At the r2SCAN meta-GGA level, RhAsS in No. 31 shows an average volume per atom of 16.8 Å³/atom.
In experiments on BaIF (P4/nmm), the volume is 28.74 Å³/atom (diffraction). At the r²SCAN+rVV10 level, matlockite-type BaIF shows an average volume per atom of 28.5 Å³/atom.
At the r2SCAN meta-GGA level, BaMgNi4P4 in No. 123 shows an average volume per atom of 15.7 Å³/atom.
At the r2SCAN meta-GGA level, CsNbMoN4 in No. 216 shows an average volume per atom of 23.4 Å³/atom.
At the r2SCAN meta-GGA level, HfTi3As2 in No. 107 shows an average volume per atom of 16.6 Å³/atom.
At the r²SCAN+rVV10 level, RbIClF in No. 11 shows an average volume per atom of 30.3 Å³/atom.
According to DFT (PBE), LaIr2B2C in No. 139 has an average volume per atom of 13.2 Å³/atom.
According to r2SCAN meta-GGA, Na2CuAs in No. 63 has an average volume per atom of 20.7 Å³/atom.
According to r²SCAN+rVV10, NaBaCuO3 in No. 10 has an average volume per atom of 15.6 Å³/atom.
In experiments on MgV2O6 (C2/m), the volume is 11.28 Å³/atom (diffraction). At the r2SCAN meta-GGA level, brannerite-type MgV2O6 shows an average volume per atom of 11.2 Å³/atom.
At the rev-vdW-DF2 level, SrBe2Br6 in No. 12 shows an average volume per atom of 28.1 Å³/atom.
According to r2SCAN meta-GGA, Ca3Lu2Sn3O12 in Ia-3d has an average volume per atom of 14.3 Å³/atom.